delafossite CuLaO2, biaxial ε∥ = +3%, (11-20) plane by GGA-PBEsol => volume 18.3 Å³ per atom [measured: unstrained CuLaO2 (R-3m): volume = 18.10 Å³/atom (diffraction)]
Mo2Ru2Nb3 (#166) by GGA-PBEsol => volume 15.6 Å³ per atom
Pb4HgSe5 (#166) by HSE => volume 28.0 Å³ per atom
Ta2PtS4Se2 (#12) by r2SCAN+D3(BJ) => volume 20.2 Å³ per atom
Ru3Cu2Co7 (P3m1) by PET-OMat-S (machine-learned potential) => volume 12.0 Å³ per atom
Ni6CrP (#123) by r²SCAN => volume 10.8 Å³ per atom
BeO2 (#205) by HSE => volume 6.5 Å³ per atom
ZnCa2Sb2 (#12), biaxial ε∥ = -1%, (010) plane by GGA-PBEsol => volume 25.9 Å³ per atom
Xe (#229) by rVV10 => volume 55.7 Å³ per atom
tetragonal SnCsBr3, biaxial ε∥ = +1.5%, (001) plane by r²SCAN => volume 40.1 Å³ per atom
Sn2La2O7 pyrochlore, [001] axis strained uniaxially by -1% by revTPSS => volume 14.1 Å³ per atom
A15 PtCr3 by MACE-MPA-0 (machine-learned potential) => volume 13.0 Å³ per atom [measured: volume = 13.03 Å³/atom (diffraction)]
BiSnCu (#166), at 3 GPa by HISS => volume 23.4 Å³ per atom
BaGeBr6 (Fm-3m) by r²SCAN => volume 45.4 Å³ per atom
ZnNi3Y2Ge4 (#115), at 16 GPa by MACE-MPA-0 (machine-learned potential) => volume 14.9 Å³ per atom
Ti6O (#163), biaxial ε∥ = +3.6%, (10-10) plane by GFN1-xTB (tight binding) => volume 16.4 Å³ per atom [measured: unstrained Ti6O (P-31c): volume = 15.49 Å³/atom (diffraction)]
Bi2SnZn (#59), [001] axis strained uniaxially by +1% by r²SCAN => volume 27.6 Å³ per atom
CuK5As2 (#166) by GGA-PBEsol => volume 30.3 Å³ per atom [measured: CuK5As2 (P63/mmc): volume = 29.38 Å³/atom (diffraction)]
Zn3Hg2MgTe6 (#25), at 2 GPa by HSE => volume 30.5 Å³ per atom
Au2MnSc (#123) by MACE-MPA-0 (machine-learned potential) (remark: not the ground state) => volume 17.9 Å³ per atom
Pd3Ni (#129) by PET-OMat-S (machine-learned potential) => volume 14.2 Å³ per atom
SnPb4STe4 (#107) by r2SCAN+rVV10 => volume 32.4 Å³ per atom
VTa7 (#47), biaxial ε∥ = +1.6%, (100) plane by GGA-PBEsol => volume 17.4 Å³ per atom
C14H8S2 (P21/c), at 2 GPa by MACE-MPA-0+D3(BJ) (machine-learned potential) => volume 10.2 Å³ per atom